DFT results

Formula	Symmetry	System	Method	Result	experiment
trigonal HfWNbC3	P3m1	N_C defect (next to 3 Hf and 3 W), 16.7% N substitution	DFT (r2SCAN)	cell parameter a 3.172 Å; length of lattice vector c 7.742 Å; average nearest-neighbor distance at the 6-coordinate dopant site 2.292 Å; atomic volume change ΔΩ/Ω0 -0.256 %	-
tetragonal MnFe4Co2Ni	I4/mmm	-	DFT (r2SCAN)	cell parameter a 5.696 Å; length of lattice vector c 5.722 Å	-
trigonal MnFe2Co4Pd2	P3m1	Ni_Pd defect (site 2 of 2), 12.5% Ni substitution	DFT (r2SCAN)	cell parameter a 2.653 Å; length of lattice vector c 18.37 Å; average nearest-neighbor distance at the 12-coordinate dopant site 2.626 Å; atomic volume change ΔΩ/Ω0 -1.177 %	-
monoclinic Y2OS2	P2_1/c	-	DFT (r2SCAN)	cell parameter a 8.281 Å; lattice parameter b 6.891 Å; length of lattice vector c 6.865 Å	a = 8.255, b = 6.885, c = 6.853 Å (293 K, X-ray diffraction, on the paper's own axes)
tetragonal CoSn2	I4/mcm	Pb_Sn defect, 1/16 substitution	DFT (r2SCAN)	cell parameter a 6.325 Å; length of lattice vector c 5.454 Å; average nearest-neighbor distance at the 15-coordinate dopant site 3.171 Å; atomic volume change ΔΩ/Ω0 0.935 %	-
hexagonal SrAgSi	P6_3/mmc	K_Sr defect, 1/8 substitution	DFT (r2SCAN)	cell parameter a 4.328 Å; length of lattice vector c 9.419 Å; average nearest-neighbor distance at the 12-coordinate dopant site 3.469 Å; atomic volume change ΔΩ/Ω0 0.821 %	-
tetragonal SrBe2PAs	I4mm	-	DFT (r2SCAN)	cell parameter a 3.736 Å; length of lattice vector c 12.69 Å; calculated density 3.967 g/cc; mean distance to the closest neighbouring atom 2.453 Å; closest atom–atom distance 2.245 Å	-
C14 Laves phase TmRe2	-	Mn_Re defect (6-fold site), 1/24 substitution	DFT-PBEsol	cell parameter a 5.320 Å; length of lattice vector c 8.630 Å; average nearest-neighbor distance at the 6-coordinate dopant site 2.639 Å; atomic volume change ΔΩ/Ω0 -0.655 %	-
orthorhombic Cu2GeSe3	Imm2	Mn substituting for Cu, 1 in 10	DFT (r2SCAN)	cell parameter a 4.081 Å; lattice parameter b 11.74 Å; length of lattice vector c 5.499 Å; average nearest-neighbor distance at the 4-coordinate dopant site 2.523 Å; atomic volume change ΔΩ/Ω0 1.781 %	-
tetragonal MnIr2Al3	P4/mmm	-	DFT (r2SCAN)	cell parameter a 2.925 Å; length of lattice vector c 9.492 Å; calculated density 10.64 g/cc; mean distance to the closest neighbouring atom 2.595 Å; closest atom–atom distance 2.584 Å	-
tetragonal Mg2CdZn2S5	I-4m2	-	hybrid DFT (HSE06)	cell parameter a 3.960 Å; length of lattice vector c 28.17 Å	-
rhombohedral LaY4	R-3m	-	DFT (r2SCAN)	cell parameter a 3.642 Å; length of lattice vector c 44.30 Å	-
alpha-Zn3P2	-	Ga_Zn defect (site 2 of 3), 1/24 substitution	DFT (r2SCAN)	cell parameter a 8.061 Å; length of lattice vector c 11.29 Å; average nearest-neighbor distance at the 4-coordinate dopant site 2.429 Å; atomic volume change ΔΩ/Ω0 0.335 %	-
LiAlSe2	Pna21	-	hybrid DFT (HSE06)	cell parameter a 6.859 Å; lattice parameter b 8.281 Å; length of lattice vector c 6.557 Å; calculated density 3.421 g/cc; mean distance to the closest neighbouring atom 2.426 Å; closest atom–atom distance 2.385 Å	a = 6.823, b = 8.266, c = 6.524 Å (single crystal, single-crystal X-ray diffraction, on the paper's own axes)
monoclinic CdZn2S2Se	Cm	-	DFT (r2SCAN)	cell parameter a 6.894 Å; lattice parameter b 3.980 Å; length of lattice vector c 19.81 Å	-
GeSi2	P2/m	-	DFT (r2SCAN)	cell parameter a 6.748 Å; lattice parameter b 3.901 Å; length of lattice vector c 9.542 Å; ∠(a, c) of the conventional cell 90.01 deg	-